Computed values

compound; symmetry; case; lab value; method; remark; calculated band gap [eV]
OZn; P42/mnm; -; OZn (phase not stated): band gap = 3.4 eV (bulk, experimental value); PW91; -; 0.78
Mg2CdZnSe4; R-3m; -; -; GGA-PBEsol; -; 0.41
AlAs6Ga4In; Cm; -; -; GGA-PBEsol; -; 0.46
Na3VAs2Cl2; Fmm2; at 2 GPa; -; GW (G0W0 from PBE); -; 1.38
AlGaIn2Sb4; Pmm2; -; -; PBE+D3; -; 0.38
Cl2InP2V; Pm; -; -; LDA; -; 0.00
Ba2S4Sn; Ama2; -; -; HSE06@PBE; -; 3.39
AlGa2N4Sc; P-42m; -; -; LDA; -; 2.68
AlMg; Pm-3m; -; AlMg (phase not stated): band gap = 0 eV (metallic, no gap); SCAN; -; 0.00
Al2HfO6Sr; Imm2; (100) in-plane biaxial strain of +3%; -; HSE06@PBE; -; 6.01
HgSTe5Zn5; Cm; same cell size and shape as Cd5HgSTe5; -; PBE0@PBE; -; 1.52
rhombohedral Al4C3; -; +3% (0001) biaxial strain, out-of-plane dimension fixed; unstrained Al4C3 (R-3m): band gap = 2.3 eV (single crystal, optical absorption); LDA; -; 1.27
GeSi; R-3m; (0001) in-plane biaxial strain of +2%; Si0.5Ge0.5 (alloy, amorphous): optical gap = 1.45 eV (film, hydrogenated a-Si,Ge:H, about 50 at.% Ge, glow discharge, Tauc plot); revPBE; doubtful: the gap is so narrow that the bands may be crossed or inverted; 0.14
wurtzite BP; P63mc; uniaxial [11-20] strain of +1.5%; unstrained BP (zincblende, F-43m): band gap = 2.1 eV (300 K); r²SCAN; -; 1.06
W2TiSnS8; P-6m2; -; -; GFN1-xTB (tight binding); doubtful: it relaxed to a cell whose proportions differ from the given one's by over 8%; 0.00
As2Cl2FeNb; P-6m2; (0001) in-plane biaxial strain of +2%; -; GGA-PBE; -; 0.00
BrNi2P; P3m1; same cell size and shape as Ni2PCl; -; GGA-PBE; -; 0.00
ZnCdO2; P4/mmm; +3.6% biaxial strain in the (100) plane; -; r²SCAN; -; 0.00
Tl2Ge2Br3I3; Cm; -; -; GW (G0W0 from PBEsol); -; 0.86
AsFeSY; P4/nmm; ↑↓↑↓ spin stacking of (001) planes; -; GGA-PBE; -; 0.00
ReSTe; P-3m1; same cell size and shape as WSTe; -; optB88-vdW; -; 0.00
Na2O4SnSr; P-6m2; uniaxial [0001] strain of +1.6%; -; HSE06@PBE; -; 1.76
HfTa; Cmmm; same cell size and shape as HfZr; -; LDA (VWN); -; 0.00
NbO5Ta; P2/m; -; -; GGA-PBEsol; -; 1.81
BaHfO6SrTa; F-43m; -; -; GGA-PBEsol; -; 0.00
tetragonal ClLaO; -; -; -; PBE0@PBE; -; 7.13
La3NbO7; Cmcm; -; La3NbO7 (phase not stated): band gap = 3.9 eV (powder); HSE06@PBE; -; 4.82
MgGa2S2Se2; C2; -; -; GGA-PBE; -; 2.24
Al2GaIn2N5; R3m; -; -; PBE+D3; -; 0.76
HfCl4; P2/c; +1% uniaxial strain along [001], other dimensions held; -; HSE06@PBE; -; 5.38
cubic BaCl2; Fm-3m; +1.5% uniaxial strain along [001]; -; GW (G0W0 from PBE); -; 7.76
Li2O6SbTa; R3; under 9 GPa; -; HSE06@PBE; -; 5.02